DFT results

When PbRu$_{2}$HfO$_{6}$ (P4/mmm, No. 123) is calculated with GGA-PBEsol, the volume is 11.5 Å³/atom.
We ran GGA-PBE on Ag6AsPO8 (P23) (at 4 GPa) and found that its volume is 14.1 Å³/atom.
When ThAu$_{2}$ (P6/mmm, No. 191) (at 4.5 GPa) is calculated with r²SCAN, the lowest optical phonon at the zone centre (negative if imaginary) is 67.69 cm⁻¹.
When Mn$_{6}$MoO$_{12}$ (R$\bar{3}$, No. 148) is calculated with r²SCAN, the net magnetic moment is 1.26 μB/atom.
When LaYNb$_{2}$O$_{8}$ (P2, No. 3) (-0.75% biaxial strain in the (100) plane) is calculated with GGA-PBEsol, the hole mass (harmonic mean over directions) is 1.857 m_e, the energy relative to the unstrained cell is 1.310 meV/atom and the mean in-plane stress, positive in tension is -1.926 GPa.
We ran WC on ordered Hf$_{0.5}$Zr$_{0.5}$O$_{2}$ (P$\bar{4}$m2, No. 115) (+2.4% biaxial strain in the (001) plane) and found that its calculated band gap is 3.73 eV.
When PtCu$_{3}$ (Pm$\bar{3}$m, No. 221) is calculated with GGA-PBE, the volume is 13.0 Å³/atom.
We ran PET-MAD-S 1.6 (machine-learned potential) on ZrTaSi$_{2}$ (R$\bar{3}$m, No. 166) (remark: without LO-TO splitting) and found that its highest zone-center phonon frequency is 375 cm-1.
When CoCuAl (P3m1) is calculated with PBE+D2, the net magnetic moment is 0.41 μB/atom.
When CoAs$_{2}$P$_{2}$ (P2$_{1}$/c, No. 14) is calculated with GGA-PBE, the largest spin moment on one atom is 0.000 μB.
When SrAg$_{2}$Si$_{2}$ (I4/mmm, No. 139) (-2% biaxial strain in the (001) plane) is calculated with PET-OMAD-S (machine-learned potential) (remark: without LO-TO splitting), the highest zone-center phonon frequency is 414 cm-1.
When CoAgSi2 (Pmn21) is calculated with MACE-MPA-0 (machine-learned potential) (remark: without LO-TO splitting), the highest zone-center phonon frequency is 346 cm-1.
We ran PET-OMat-S (machine-learned potential) on Y$_{2}$Re$_{4}$SnGeC$_{2}$ (Amm2, No. 38) and found that its lowest optical phonon at the zone centre (negative if imaginary) is 66.01 cm⁻¹.
When fluorite zirconia is calculated with GGA-PBE, the volume is 11.2 Å³/atom. Experimentally, ZrO2 (Fm-3m) has a volume of 10.99 Å³/atom (diffraction).
We ran HSE06 on NiAs-type chromium monotelluride (P6$_{3}$/mmc, No. 194) and found that its net magnetic moment is 2.00 μB/atom. In experiments on it, the saturation moment per atom is 1.25 μB (0 K).
We ran r²SCAN on Ba$_{2}$LaAg$_{3}$O$_{7}$ (Pmmm, No. 47) and found that its density of states within about 0.4 eV of the Fermi level is 0.168 states/eV per atom.